Simulation summary

Compound & Space group & System & Functional & Result & measured \\
\hline
Nb5MnRu6 & Immm & - & DFT (r2SCAN) & crystallographic density D_x 10.1 g/cm³ & - \\
Ca6MgAg2 & Immm & - & DFT (r2SCAN) & calculated band-gap energy 0.00 eV & - \\
PtAgAu2 & Cm & - & DFT (r2SCAN) & real part of the relative permittivity at 633 nm -7.8; imaginary part of the dielectric function at 633 nm 15 & - \\
GdPtSbO6 & P312 & - & DFT (r2SCAN) & B_0 161 GPa & - \\
La2RuSn2 & C2/m & - & DFT (r2SCAN) & formation energy per atom -0.67 eV per atom & - \\
SrGa2As2 & P2/m & - & DFT (r2SCAN) & avg. Bader charge (Sr) 1.43 e; avg. Bader charge (Ga) 0.50 e; avg. Bader charge (As) -1.22 e & - \\
ordered Hf0.5Zr0.5V2 & F222 & - & DFT (r2SCAN) & formation energy per atom 0.04 eV per atom & - \\
Mn3WO6 & R3 & - & r2SCAN+U & volume per atom 11.5 Å3/atom & Mn3WO6 (R-3): volume 11.96 Å³/atom (diffraction) \\
MgPd4Ag4 & I4/mmm & - & DFT (r2SCAN) & ρλ figure of merit along the worst transport axis 11.8 ×10⁻¹⁶ Ω m² & - \\
TaNb3Mn8 & P1 & - & DFT (r2SCAN) & principal EFG component V_zz at the Ta site 4.48 ×10²¹ V/m²; asymmetry parameter of the electric field gradient at Ta 0.72; abs(C_Q) for Ta 343 MHz; highest NQR transition frequency for Ta 69.5 MHz & - \\
Ni6InTe2 & I4mm & - & DFT (r2SCAN) & elastic modulus c11 178 GPa; elastic modulus c12 81.6 GPa; elastic modulus c13 95.9 GPa; elastic modulus c33 170 GPa; elastic modulus c44 62.3 GPa; elastic modulus c66 59.6 GPa & - \\
Y6FeGe2 & P-62m & - & DFT (r2SCAN) & D(E_F) 0.48 per eV per atom & - \\
ScMgCo4 & F-43m & - & DFT (r2SCAN) & first-neighbor distance r(Co–Co) 2.42 Å; minimum magnesium–cobalt bond distance d_min 2.84 Å; minimum scandium–cobalt bond distance d_min 2.84 Å & - \\
Cu3HfTe4 & P-43m & - & r2SCAN+rVV10 & CIELAB lightness L* 61; a* value -4; CIE 1976 b* coordinate -12; CIELAB chroma C* 12 & - \\
Ba2ScTaSe6 & Fm-3m & - & hybrid DFT (HSE06) & calculated minimum direct band gap 0.46 eV; calculated band gap in the presence of spin-orbit coupling 0.32 eV; calculated smallest direct gap including spin–orbit coupling (SOC) 0.32 eV & - \\
NaMnO4 & P21/c & - & DFT (r2SCAN) & elastic modulus c44 12.4 GPa; elastic modulus c55 12.4 GPa; elastic modulus c66 15.7 GPa; elastic modulus c15 -5.7 GPa; elastic modulus c25 -4.4 GPa; elastic modulus c35 2.9 GPa & - \\
SrNiRhAs2 & P4/nmm & - & DFT (r2SCAN) & number of electrons in occupied 4p states per As atom 3.8; centroid of the occupied As 4p PDOS (E_F = 0) -4.05 eV & - \\
MgNb4Ru5 & P4/mmm & - & DFT (r2SCAN) & real part of the relative permittivity at 633 nm 18; imaginary part of the dielectric function at 633 nm 28 & - \\
AgRh5S8 & F-43m & - & DFT (r2SCAN) & saturation magnetic polarisation J_s 0.094 T; spin polarisation at the Fermi level 98 % & - \\
Ca2Ir4Ga3Ge & P-4m2 & - & DFT (r2SCAN) & imaginary dielectric function ε_2 (interband only) at 3 eV 11; imaginary dielectric function ε_2 (interband only) at 5 eV 5.6 & - \\
Rb2SrCd2S4 & C2/m & - & r2SCAN+rVV10 shifted to the HSE06 gap & zero-frequency electronic refractive index 2.07; electronic dielectric constant 4.30; RI at 589 nm 2.17; Δn (long-wavelength limit) 0.054; birefringence value (Δn) at λ = 589 nm 0.059; lowest photon energy with direct absorption coefficient α_dir ≥ 1 μm⁻¹ 2.89 eV & - \\
BaCuBi & P-6m2 & - & r2SCAN+rVV10 & minimum copper–bismuth bond distance d_min 2.69 Å; minimum barium–copper bond distance d_min 3.62 Å & - \\
Ti8Ta2Nb & C2/m & - & DFT (r2SCAN) & free-carrier plasma frequency 2.84 eV; rms band velocity at the Fermi level 2.09 ×10⁵ m/s; ρ_0λ product 14.1 ×10⁻¹⁶ Ω m²; ω_p,min 2.66 eV; ħω_p (max) 2.98 eV; ρ × λ (best axis) 13.7 ×10⁻¹⁶ Ω m² & - \\
Mg4Zn3 & P6/mmm & - & DFT (r2SCAN) & shear modulus of elasticity 30.4 GPa; Young's modulus 77.1 GPa; Poisson's ratio (μ) 0.27; crystallographic density D_x 3.80 g/cm³; B 54.7 GPa; A^U 0.51 & - \\
Pd2CuSn & Pmmn & - & DFT (r2SCAN) & imaginary dielectric function ε_2 (interband only) at 3 eV 8.1; imaginary dielectric function ε_2 (interband only) at 5 eV 6.6 & - \\
Sc2IrPd3Sn4 & P-4m2 & Sn-119 Mossbauer data & DFT (r2SCAN) & mean isomer shift δ with respect to CaSnO3 or SnO2 1.65 mm/s & - \\
LuAgSe2 & P212121 & - & DFT (r2SCAN) & number of electrons in occupied 4d states per Ag atom 9.8; occupied Ag 4d band center relative to the valence band maximum -3.61 eV; number of electrons in occupied 5d states per Lu atom 1.9; number of electrons in occupied 4f states per Lu atom 14; occupied Lu 4f band center relative to the valence band maximum -5.03 eV; number of electrons in occupied 4p states per Se atom 4.8 & - \\
K2Mg2InCl7 & I4/mmm & - & r2SCAN+rVV10 shifted to the HSE06 gap & refractive index for 589 nm light polarised normal to the c axis 1.80; index of refraction for c-polarized light (589 nm) 1.79 & - \\
C12H13O9Rb & P-1 & - & r2SCAN + spin-orbit coupling & r2SCAN gap with SOC 4.48 eV & - \\
Co2(TeO3)F2 & Pnma & - & hybrid DFT (HSE06) & calculated band-gap energy 4.40 eV & - \\
TbRh2Si2 & I4/mmm & - & DFT (r2SCAN) & volume per atom 16.3 Å3/atom & volume 16.16 Å³/atom (diffraction) \\
Ba2RhSbN & P4/mmm & - & r2SCAN+rVV10 & number of electrons in occupied 5p states per Ba atom 6.0; centroid of the occupied Ba 5p PDOS (E_F = 0) -13.37 eV; number of electrons in occupied 4d states per Rh atom 7.9; centroid of the occupied Rh 4d PDOS (E_F = 0) -2.21 eV; number of electrons in occupied 5s states per Sb atom 1.8; centroid of the occupied Sb 5s PDOS (E_F = 0) -8.39 eV & - \\